{"compound": "Zr10CrW intermetallic", "space_group": "P-1", "method": "HSE06", "theoretical band gap [eV]": 0.00}
{"compound": "L10 iron platinum", "space_group": "P4/mmm", "system": "at 8 GPa", "method": "PBEsol+SOC", "density of states within about 0.2 eV of the Fermi level [states/eV per atom]": 0.658, "largest spin moment on one atom [μB]": 2.756, "largest orbital moment on one atom, in size [μB]": 0.058, "measured": "FePt (P4/mmm): ordered moment = 2.8 μB (for Fe, by neutron diffraction, on a bulk sample)"}
{"compound": "In3Ga2P4As", "space_group": "I-4m2", "system": "at 3 GPa", "method": "vdW-DF-cx", "theoretical smallest direct gap [eV]": 0.851}
{"compound": "Zr3TiAs4", "space_group": "P3m1", "method": "optB88-vdW", "density of states within about 0.2 eV of the Fermi level [states/eV per atom]": 0.378}
{"compound": "RuAgF6 (ruthenium silver fluoride)", "space_group": "R-3", "method": "HSE06", "largest spin moment on one atom [μB]": 2.269}
{"compound": "BeMnS2 (beryllium manganese sulfide)", "space_group": "I-42d", "system": "at 1.5 GPa", "method": "PBEsol", "hole mass (harmonic mean over directions) [m_e]": 1.303, "largest spin moment on one atom [μB]": 3.879, "median energy of the optical transitions [eV]": 4.881}
{"compound": "MoReS4", "space_group": "P-3m1", "system": "at 1 GPa", "method": "r2SCAN+D3(BJ)", "volume [Å³/atom]": 17.4}
{"compound": "C14 Co2Ta", "system": "+2.4% biaxial strain in the (10-10) plane", "method": "r²SCAN", "density of states within about 0.4 eV of the Fermi level [states/eV per atom]": 1.388, "energy relative to the unstrained cell [meV/atom]": 20.01, "mean in-plane stress, positive in tension [GPa]": 10.56}
{"compound": "LiMnIrO6", "space_group": "P-31m", "method": "PET-OMat-S (machine-learned potential)", "volume [Å³/atom]": 12.1}
{"compound": "HfFe2B2 (hafnium iron boride)", "space_group": "I4/mmm", "system": "+1.5% biaxial strain in the (001) plane, other dimensions held", "method": "PBEsol+DMFT", "largest lasting moment of a d shell in the paramagnet [μB]": 0.809, "largest instantaneous moment of a d shell [μB]": 1.901, "mass enhancement of the quasiparticles": 1.977}
{"compound": "BeMg4Te5 (beryllium magnesium telluride)", "space_group": "I-4", "method": "PBEsol", "hole mass (harmonic mean over directions) [m_e]": 0.377, "shear modulus (Hill average) [GPa]": 14.81, "Young's modulus (Hill average) [GPa]": 39.59, "elastic constant C11 [GPa]": 56.28, "elastic constant C12 [GPa]": 29.96}
{"compound": "Mg2Sc2O5 (magnesium scandium oxide)", "space_group": "P63/mmc", "system": "-1.5% uniaxial strain along [1-100]", "method": "HSE06", "mean transverse strain [%]": 0.521}
{"compound": "Y2OsPt3Si4 (yttrium osmium platinum silicide)", "space_group": "P-4m2", "method": "vdW-DF-C09", "density of states within about 0.2 eV of the Fermi level [states/eV per atom]": 0.322}
{"compound": "GaPd6Te (gallium palladium telluride)", "space_group": "P4/mmm", "method": "PET-OMat-S (machine-learned potential)", "shear modulus (Hill average) [GPa]": 27.56, "Young's modulus (Hill average) [GPa]": 77.20, "elastic constant C11 [GPa]": 156.0, "elastic constant C12 [GPa]": 120.5, "elastic constant C13 [GPa]": 113.2, "elastic constant C33 [GPa]": 157.8}
{"compound": "Ag3Mn3VS8", "space_group": "R-3m", "system": "-0.75% biaxial strain in the (0001) plane", "method": "r²SCAN", "theoretical band gap [eV]": 0.00}
{"compound": "YRh2GaSi (yttrium rhodium gallium silicide)", "space_group": "P4/nmm", "method": "PBEsol", "lowest optical phonon at the zone centre (negative if imaginary) [cm⁻¹]": 70.45}
{"compound": "AsS", "space_group": "C2/c", "system": "at 3 GPa", "method": "rev-vdW-DF2", "volume [Å³/atom]": 21.5, "measured": "AsS (C2/c) at ambient pressure: volume = 25.07 Å³/atom (diffraction)"}
{"compound": "CrFeIr2", "space_group": "Pmmm", "method": "PBEsol", "lowest optical phonon at the zone centre (negative if imaginary) [cm⁻¹]": 106.6}
{"compound": "Tl2Cu2SnSe4 (thallium copper tin selenide)", "space_group": "C2/m", "method": "HSE06", "theoretical band gap [eV]": 0.00}
{"compound": "In2SnC (indium tin carbide)", "space_group": "P63/mmc", "method": "PBEsol", "remark": "without LO-TO splitting", "highest zone-center phonon [cm-1]": 383}
{"compound": "C6H2B2Br2Se4", "space_group": "P-1", "system": "on the lattice of C6H2B2Cl2Se4", "method": "HSE06+D3(BJ)", "theoretical band gap [eV]": 3.82}
{"compound": "indium(III) sulfide", "space_group": "R-3c", "system": "+1.8% shear strain between [11-20] and [1-100]", "method": "GLLB-SC", "electron effective mass [m_e]": 0.11}
{"compound": "C2CrFeNa6O14Si2", "space_group": "Pm", "system": "+1.5% shear strain between [010] and [100]", "method": "r2SCAN+rVV10", "remark": "not the ground state", "magnetic moment [μB/atom]": 0.31}
{"compound": "Nb5WV4 intermetallic", "space_group": "P4/mmm", "method": "PET-OMat-S (machine-learned potential)", "remark": "without LO-TO splitting", "highest zone-center phonon [cm-1]": 236}
{"compound": "C6H11Cl3O2", "space_group": "P21/c", "system": "at 4 GPa", "method": "PET-MAD-S 1.6+D3(BJ) (machine-learned potential)", "volume [Å³/atom]": 8.4, "measured": "C6H11Cl3O2 (P21/c) at ambient pressure: volume = 10.45 Å³/atom (223 K, diffraction)"}
{"compound": "Mn8Co10NiPd intermetallic", "space_group": "I4/mmm", "system": "+1.2% biaxial strain in the (001) plane", "method": "PBEsol", "magnetic moment [μB/atom]": 1.72}
{"compound": "LiCd2GaS4 (lithium cadmium gallium sulfide)", "space_group": "I-4", "system": "+4.5% biaxial strain in the (001) plane, other dimensions held", "method": "mBEEF", "electron effective mass [m_e]": 0.25}
{"compound": "LuNi7O12 (lutetium nickel oxide)", "space_group": "Im-3", "method": "CHGNet 0.3.0 (machine-learned potential)", "lowest optical phonon at the zone centre (negative if imaginary) [cm⁻¹]": -68.85}
{"compound": "V2Si (vanadium silicide)", "space_group": "I4/mmm", "method": "PET-OMat-S (machine-learned potential)", "bulk modulus [GPa]": 187}
{"compound": "Mo2Al3 intermetallic", "space_group": "I4/mmm", "system": "-2.4% biaxial strain in the (001) plane", "method": "r²SCAN", "theoretical band gap [eV]": 0.00}
{"compound": "Ge4Sn2S3Se3", "space_group": "Cm", "method": "BLYP", "remark": "doubtful: it includes the strain energy of another functional's geometry", "formation energy [eV/atom]": -0.26}
{"compound": "Ca2Au2Ga3Al", "space_group": "Cm", "system": "+3.6% uniaxial strain along [100]", "method": "optB88-vdW", "density of states within about 0.2 eV of the Fermi level [states/eV per atom]": 0.295}